DFT results

Experiment gives BAs (zinc blende, F-43m) a highest zone-centre phonon of 698 cm⁻¹ (single crystal, 294 K, Raman spectroscopy). According to GFN1-xTB (tight binding), boron monoarsenide (No. 187) (remark: without LO-TO splitting) has a highest-frequency Γ mode without LO–TO splitting of 866 cm-1. According to LDA, InAlO$_3$ (No. 161) (-3% [11$\bar{2}$0] uniaxial strain) (remark: without LO-TO splitting) has a highest-frequency Γ mode without LO–TO splitting of 712 cm-1. According to r2SCAN, InGaAlP3 (P3m1) (remark: without LO-TO splitting) has a highest-frequency Γ mode without LO–TO splitting of 441 cm-1. As measured, unstrained KNiF3 (Pm-3m) has a highest zone-centre phonon of 447.5 cm⁻¹ (infrared reflectivity fit). At the PBEsol+U level, cubic perovskite potassium trifluoronickelate (No. 221) ((001) plane strained biaxially by -0.75%) (remark: not the ground state; without LO-TO splitting) shows a highest-frequency Γ mode without LO–TO splitting of 484 cm-1. At the PET-MAD-S 1.6 (machine-learned potential) level, SnGe (No. 186) (remark: without LO-TO splitting) shows a highest-frequency Γ mode without LO–TO splitting of 235 cm-1. According to PBEsol, Cs$_2$GeI$_6$ (No. 225) (-2.4% [110] uniaxial strain) (remark: without LO-TO splitting) has a highest-frequency Γ mode without LO–TO splitting of 166 cm-1. At the PBE level, TaWO4 (Cmmm) (remark: without LO-TO splitting) shows a highest-frequency Γ mode without LO–TO splitting of 674 cm-1. At the PBEsol level, Mg2AsCl (P3m1) (+2.4% biaxial strain in the (0001) plane) (remark: without LO-TO splitting) shows a highest-frequency Γ mode without LO–TO splitting of 326 cm-1. At the Stillinger-Weber (force field) level, ZnCdSeTe (No. 156) (-4.5% [1$\bar{1}$00] uniaxial strain) (remark: without LO-TO splitting) shows a highest-frequency Γ mode without LO–TO splitting of 301 cm-1. At the PBEsol level, SrPbTi2O6 (Pmm2) (remark: without LO-TO splitting) shows a highest-frequency Γ mode without LO–TO splitting of 720 cm-1. At the PBE level, CdSiN$_2$ (No. 156) (remark: without LO-TO splitting) shows a highest-frequency Γ mode without LO–TO splitting of 1040 cm-1. At the PBEsol level, AlGa$_2$Sb$_3$ (No. 156) ((10$\bar{1}$0) plane strained biaxially by +2%) (remark: without LO-TO splitting) shows a highest-frequency Γ mode without LO–TO splitting of 310 cm-1.